Calculated properties

SbTe (P-3m1, no. 164), Sb-site Ti (Ti_Sb) (site 3 of 3), 1 of 18 replaced by PBEsol+DMFT → maximum long-time d-shell magnetic moment in the paramagnetic phase 0.956 μ_B, largest unscreened (instantaneous) d-shell local moment 1.819 μ_B
AgAu3Sn(110) (C2/c, no. 15), 9.1 Å thick film by HISS → near-Fermi-level density of states (DOS, window half-width ≈ 0.2 eV) 0.226 states/eV per atom
Cd2Hg4Se3Te3 (Cm), neutral Hg vacancy (next to 1 Se and 3 Te), 36-atom cell, from the pure elements by rMS-RPBEl (remark: doubtful: it includes the strain energy of another functional's geometry) → ΔE_f 1.70 eV
Zr3CoPtNiAl3 (P3, no. 143), neutral O at an interstitial site (O_i), 27 atoms/cell by PBEsol → near-Fermi-level density of states (DOS, window half-width ≈ 0.4 eV) 0.514 states/eV per atom
CuCo2As2O8 (P-1, no. 2) by HSE06 → calculated occupied-unoccupied gap 2.810 eV, max. atomic spin moment m_s 2.669 μ_B
TiO2-II (Pbcn, no. 60) by OFR2 → calculated E_g^dir 2.825 eV; vs lab value: TiO2 (anatase, I41/amd): smallest direct gap = 3.5 eV
TaW3Mo4(100) (Immm, no. 71), 7.9 Å thick film by MS-B86bl → near-Fermi-level density of states (DOS, window half-width ≈ 0.2 eV) 0.885 states/eV per atom
ZrV2B2(100) (I4/mmm, no. 139), 10.2 Å thick film by PBEsol → calculated E_gap 0.00 eV
ordered Cd0.25Zn0.75O (Pmn2_1, no. 31), Cd-site Cu (Cu_Cd), 1 of 4 replaced by r2SCAN → lattice constant a 6.553 angstrom, b 5.750 angstrom, lattice constant c 5.318 angstrom, average distance from the dopant site to its 4 nearest neighbors 2.005 angstrom, volume change per atom -2.062 %
YSc2Cu, (110)-cut slab, ~8 Å thick, indexed on the ordered crystal's axes, outermost Sc replaced by Hf by PBEsol → near-Fermi-level density of states (DOS, window half-width ≈ 0.2 eV) 1.351 states/eV per atom, spin polarization P close to the Fermi level -4.06 %, max. atomic spin moment m_s 0.127 μ_B
Rh3NiAl4 (P4/mmm), Ir substituting for Rh (14-fold site), 1 in 12 by HSE06 → near-Fermi-level density of states (DOS, window half-width ≈ 0.4 eV) 0.238 states/eV per atom
BaYIn2(110) (P4/mmm, no. 123), 11.0 Å thick film by PET-OMat-S (machine-learned potential) → γ_surf 0.48 J/m²
Au4Ag3Sn2(100) (C2/m, no. 12), 8.7 Å thick film by LDA (remark: doubtful: it includes the strain energy of another functional's geometry) → γ_surf 1.13 J/m²
ZrRu2Sn (P4/mmm, no. 123), neutral Sn monovacancy (V_Sn), 32 atoms/cell by r2SCAN → average outward displacement of the defect's nearest neighbors 0.030 angstrom, greatest distance moved by any host atom 0.107 angstrom
TiPdNiGa(110) (F-43m, no. 216), 6.4 Å thick film by r2SCAN → γ_surf 1.61 J/m²
GdFeO3-type YVO3 by HISS (remark: doubtful) → calculated largest spacing between adjacent energy levels near the Fermi level 3.792 eV; vs lab value: band gap = 1.6 eV (orthorhombic distorted perovskite, single crystal, spectroscopic ellipsometry)